DFT results

Task: estimate the DFT (LDA) result for NaLiS2 (P63/mmc, #194) (biaxial ε_∥ = +0.75%, (0001) plane).
Answer: computed band-gap energy 0.84 eV

Q: What does hybrid DFT (HSE06) give for Ba2ZnMoO6 (Fm-3m, #225) (P = 4 GPa)?
A: The computed band-gap energy is 3.60 eV.

Task: estimate the HSE06@PBE result for GaAlO3 (R32, #155) (R32 chemical order, 71% hetero-pairs).
Answer: computed band-gap energy 5.79 eV
Experimentally, GaAlO3 (alloy, R-3c) has a band gap of 6.45 eV (film, XPS energy-loss onset).

Task: estimate the DFT-PBEsol result for Sr2ZrPbO6 (Amm2, #38) (lattice parameters set to Sr2ZrTiO6 values).
Answer: computed band-gap energy 1.59 eV

Task: estimate the rev-vdW-DF2 result for 2H-PbI2 (biaxial ε_∥ = -3%, (0001) plane).
Answer: computed band-gap energy 2.19 eV
In experiments on unstrained PbI2 (P-3m1), the band gap is 2.4 eV (approximate).

Q: What does HSE06@PBE give for CdZnGe2O6 (R3, #146)?
A: The computed band-gap energy is 3.66 eV.

Task: estimate the PBE+U result for ilmenite-type MnSnO3.
Answer: computed band-gap energy 1.18 eV

Q: What does DFT (LDA) give for CaMgH4 (P21/m, #11) (remark: doubtful: it relaxed to a cell whose proportions differ from the given one's by over 8%)?
A: The computed band-gap energy is 1.88 eV.